* orthorhombic RbVMnO₆ [Imma], (100) biaxial strain, ε = +0.75%: LDA mean atomic volume 12.5 A^3/atom
* tetragonal ordered Cd₀.₅Zn₀.₅Te [P4̄m2], (110) biaxial strain, ε = +1.2%: PET-OMat-S (machine-learned potential) mean atomic volume 33.1 A^3/atom
* orthorhombic AlB₃P₄ [Pmm2]: r²SCAN+D3(BJ) mean atomic volume 17.9 A^3/atom
* TaSiCSn [P3m1]: rev-vdW-DF2 mean atomic volume 16.8 A^3/atom
* trigonal In₃Ga₅N₄As₄ [P3m1], under uniaxial strain of +0.75% in the [11̄00] direction: PBE mean atomic volume 19.2 A^3/atom
* monoclinic Ti₇NbN₈ [C2/m]: SevenNet-l3i5 (machine-learned potential) mean atomic volume 9.8 A^3/atom
* tetragonal ordered Si₀.₅Sn₀.₅ [I4̄m2], under 2 GPa pressure: CHGNet 0.3.0 (machine-learned potential) mean atomic volume 21.7 A^3/atom
* tetragonal IrPtAl₂ [P4/mmm], (001) biaxial strain, ε = +2%: PBE mean atomic volume 14.4 A^3/atom
* cubic ordered Si₀.₁₂₅Ge₀.₈₇₅ [P4̄3m], (110) biaxial strain, ε = -2%: GFN1-xTB (tight binding) mean atomic volume 23.5 A^3/atom
* tetragonal AlNbO₄ [P4̄m2], under 5 GPa pressure: vdW-DF mean atomic volume 10.1 A^3/atom
* cubic ScB₁₂: PBEsol mean atomic volume 7.7 A^3/atom; vs measured: volume 7.80 Å³/atom (diffraction)
* hexagonal Ti₁₂BCSi₄ [P6̄2m], (0001) biaxial strain, ε = -0.8%: PBE mean atomic volume 14.3 A^3/atom
* hexagonal Zr₆AlSiC₄ [P6̄m2]: PET-OMat-S (machine-learned potential) mean atomic volume 15.6 A^3/atom
* hcp Cd [P6₃/mmc]: PBE mean atomic volume 22.2 A^3/atom; vs measured: volume 21.59 Å³/atom (diffraction)
* ZrAlInC [P-6m2]: PBEsol mean atomic volume 16.4 A^3/atom
* wurtzite AlP [P6₃mc], under 1 GPa pressure: r²SCAN+D3(BJ) mean atomic volume 20.1 A^3/atom
* orthorhombic TiTaAl₆ [Cmmm]: r²SCAN mean atomic volume 15.6 A^3/atom
* SnPbSe2 [R-3m], -1.2% biaxial strain in the (10-10) plane: PBEsol mean atomic volume 27.0 A^3/atom
* Ir2Ni6GeSi7 [Pm], -1% biaxial strain in the (001) plane: r²SCAN mean atomic volume 12.6 A^3/atom
* marcasite-type RuAs₂, under 16 GPa pressure: r²SCAN mean atomic volume 15.5 A^3/atom; vs measured: RuAs2 (Pnnm) at ambient pressure: volume 16.61 Å³/atom (diffraction)
* rhombohedral Li₂TaNbO₆ [R3], under uniaxial strain of -1.5% in the [0001] direction: PET-MAD-S 1.6 (machine-learned potential) mean atomic volume 10.4 A^3/atom
* TaTi3S8 [P-3m1]: LDA mean atomic volume 17.5 A^3/atom
* trigonal Mo₇CrN₈ [P3m1]: PBEsol mean atomic volume 9.6 A^3/atom
* orthorhombic AgCuO [Cmcm], (100) biaxial strain, ε = +3%: PBEsol mean atomic volume 13.7 A^3/atom
* monoclinic Ga₂AlSb₃ [Pm], under uniaxial strain of -1% in the [001] direction: r²SCAN mean atomic volume 28.9 A^3/atom
* hexagonal Na₂MgPb [P6₃/mmc]: PBEsol mean atomic volume 28.6 A^3/atom; vs measured: volume 28.75 Å³/atom (293 K, diffraction)
* tetragonal In₂GaPAs₂ [P4̄m2]: PET-MAD-S 1.6+D3(BJ) (machine-learned potential) mean atomic volume 25.2 A^3/atom
* Rh, under 3 GPa pressure: GFN1-xTB (tight binding) mean atomic volume 14.0 A^3/atom; vs measured: Rh (Fm-3m) at ambient pressure: volume 13.75 Å³/atom (diffraction)
* cubic MnCoIn [F4̄3m]: PBEsol mean atomic volume 17.4 A^3/atom
* PtPb [P63/mmc]: PET-MAD-S 1.6 (machine-learned potential) mean atomic volume 22.5 A^3/atom; vs measured: volume 21.49 Å³/atom (diffraction)
* trigonal MgZnAsI [P3m1]: PBEsol mean atomic volume 29.4 A^3/atom
* hexagonal VCoSn [P6̄2c]: PBE mean atomic volume 15.2 A^3/atom